Q: What does PBE0@PBE give for a two-dimensional (2D) nanosheet of monoclinic InSe (thickness of 2 layers)?
A: The calculated band gap is 2.77 eV.
Experimentally, InSe (rhombohedral gamma, R3m) has a band gap of 1.34 eV (few layers, 12 nm, photoluminescence).